Computed values

SevenNet-0 (machine-learned potential) gives Ag2AuSn [Pmm2] a B$_0$ of 75 GPa. PBEsol predicts that aluminum arsenide [Pa$\bar{3}$, cubic] has a B$_0$ of 72 GPa. In experiments on AlAs (F-43m), the bulk modulus is 74 GPa (X-ray diffraction in a diamond anvil cell). PBEsol predicts that InAl$_2$P$_3$ [P3m1, trigonal] has a B$_0$ of 79 GPa. MACE-MPA-0 (machine-learned potential) gives In$_3$Al$_3$N$_4$As$_2$ [P3m1, trigonal] a B$_0$ of 100 GPa.